rhombohedral Al3Ga4P6As (R3m, No. 160), +1% biaxial strain in the (10-10) plane
functional: GGA-PBEsol
V/N: 20.9 Å3/atom

hexagonal GaAgSc (P-6m2, No. 187)
functional: revTPSS
V/N: 17.9 Å3/atom

hexagonal GaHf4GeSi2 (P-6m2, No. 187)
functional: HSE
V/N: 19.8 Å3/atom

hexagonal SnAg3 (P63/mmc, No. 194)
functional: SevenNet-0 (machine-learned potential)
V/N: 19.6 Å3/atom
measured: SnAg3 (Pmmn): volume 18.49 Å³/atom (diffraction)

cubic PtRuTaMg (F-43m, No. 216)
functional: vdW-DF3-opt2
V/N: 15.6 Å3/atom

cubic AlAg2NaF6 (Fm-3m, No. 225), at 3 GPa
functional: r²SCAN
V/N: 11.8 Å3/atom

Rb2AgTlF6 (C2/m), -2% uniaxial strain along [100]
functional: r²SCAN
V/N: 18.1 Å3/atom

hexagonal In3Cu2Ti3 (P-62m, No. 189)
functional: GGA-PBEsol
V/N: 16.9 Å3/atom

tetragonal Pb2CaS3 (I4/mmm, No. 139)
functional: GGA-PBEsol
V/N: 24.8 Å3/atom

orthorhombic Ni2Ta2GeSi (Pmc21, No. 26)
functional: GGA-PBEsol
V/N: 13.5 Å3/atom

orthorhombic CoCaGe (Pnma, No. 62), at 6 GPa
functional: AM05
V/N: 16.0 Å3/atom

spinel CdCr2S4 (Fd-3m)
functional: GGA-PBEsol
V/N: 18.7 Å3/atom
measured: volume 19.05 Å³/atom (diffraction)